DFT results

hcp silver in P63/mmc, under +1.5% shear between [11-20] and [0001]
functional: EAM (force field)
lowest zone-center optical phonon frequency (negative if imaginary): 77.89 cm-1

Sr2AuBiO6 in C2/m
functional: DFT-PBEsol
m_h* (harmonic average over directions): 2.947 m_0
shear modulus (VRH average): 31.58 GPa
E_Hill: 85.78 GPa
Poisson's ratio (Voigt–Reuss–Hill average): 0.358
aggregate compressional wave velocity V_P: 4.367 km/s

germanium nitride (Ge3N4) in P31c, uniaxial [11-20] strain of +2.4%
functional: DFT-PBEsol
longitudinal stress in uniaxial tension (+) or compression (−): 5.654 GPa

CSbO3 in R-3m
functional: r2SCAN+D3(BJ)
average volume per atom: 12.8 Å³/atom

BaMgSbF in P4/nmm
functional: DFT-PBEsol
shear modulus (VRH average): 25.23 GPa
E_Hill: 63.15 GPa
elastic stiffness coefficient c11: 90.14 GPa
elastic stiffness coefficient c12: 19.21 GPa
elastic stiffness coefficient c13: 31.15 GPa

CdTe in P42/mnm
functional: DFT-PBEsol
lattice parameter a: 7.914 angstrom
lattice parameter c: 4.613 angstrom
mass density: 5.518 g/cm^3
mean NN distance: 2.791 angstrom
average distance between Cd and its 4 nearest neighbours: 2.819 angstrom
experiment: CdTe (zincblende, F-43m): density 5.87 g/cm³

ordered Mg0.2Hg0.8S0.8Se0.2 in R3m, biaxially strained by +0.8% in the (0001) plane
functional: DFT-PBEsol
lowest zone-center optical phonon frequency (negative if imaginary): 19.15 cm-1

MgAg2SiS4 in I-4
functional: HISS
Debye temperature (elastic): 272.5 K

hexagonal InGaO3 in P63/mmc, at 3 GPa
functional: optPBE-vdW
lowest zone-center optical phonon frequency (negative if imaginary): 81.25 cm-1

Sr2ThLi2Te5 in C2/m
functional: DFT-r2SCAN
formation energy from the elements: -1.59 eV per atom

calcium indate (CaIn2O4) in Fd-3m
functional: M05
calculated E_g^dir: 4.574 eV
experiment: CaIn2O4 (orthorhombic, Pnma): band gap 3.88 eV (powder, diffuse reflectance)

ScIr2Pb in Fm-3m
functional: DFT-r2SCAN
remark: without LO-TO splitting
ω_max(Γ): 223 cm-1